Simulation summary

We ran HSE06 on chalcopyrite cadmium tin arsenide (space group I-42d, #122) and found that its atomic volume is 28.3 Å³ per atom. In experiments on Sc2Te3 (Fddd), the volume is 29.41 Å³/atom (298 K, diffraction). When Sc2Te3 (space group P21/m) is calculated with SevenNet-0 (machine-learned potential), the atomic volume is 30.7 Å³ per atom.